Calculated properties

WMoSTe<sub>3</sub> (P3m1, No. 156) was studied in HSEsol, where its computed smallest direct gap equals 1.223 eV.

InGaO<sub>3</sub> (Cm, No. 8) was studied in HSE06+D4, where its computed smallest direct gap equals 3.173 eV. Measurements on InGaO3 (β-Ga2O3 type, C2/m) find a band gap of 3.3 eV (approximate).

cubic lead(II) zirconate (started as Pmmm) was studied in LDA, where its computed smallest direct gap equals 2.344 eV.

Within HSE06, a free-standing 2D crystal of BiSb<sub>3</sub>Se<sub>6</sub> (remark: doubtful: the cells may differ in a second way, such as a distortion that only some of them made, so their differences needn't come from the stated change) is found to have a computed smallest direct gap of 1.851 eV.

α-beryllium monoxide (+1.6% uniaxial strain along [0001], other dimensions held) was studied in LDA, where its computed smallest direct gap equals 7.375 eV. In experiments on unstrained BeO (P63mc), the band gap is 10.6 eV.

Within HSE06, LiHgO (C2/c, No. 15) (at 2.5 GPa) is found to have a computed smallest direct gap of 2.047 eV.

Within PBE, YSc2GaN4 (R3m) is found to have a computed smallest direct gap of 1.503 eV.

Within PW91, cadmium dichloride (Pnnm, No. 58) is found to have a computed smallest direct gap of 2.582 eV. When CdCl2 (R-3m) is measured, the band gap is 6.4 eV (single crystal, near-normal-incidence reflectance).

cubic calcium titanium trioxide was studied in GW (G0W0@LDA), where its computed smallest direct gap equals 3.933 eV. Experiment gives CaTiO3 (orthorhombic perovskite, Pnma) a smallest direct gap of 3.5 eV (Gamma-Gamma, approximate).

Within PBEsol, ScGa<sub>2</sub>AlN<sub>4</sub> (P-42m, No. 111) (+0.5% biaxial strain in the (001) plane) is found to have a computed smallest direct gap of 2.867 eV.

A sheet of InI (-0.5% uniaxial strain in its plane, at right angles to a shortest lattice vector) was studied in PBE, where its computed smallest direct gap equals 2.124 eV.

Au<sub>3</sub>PS<sub>3</sub> (R3c, No. 161) was studied in optB88-vdW, where its computed smallest direct gap equals 1.849 eV.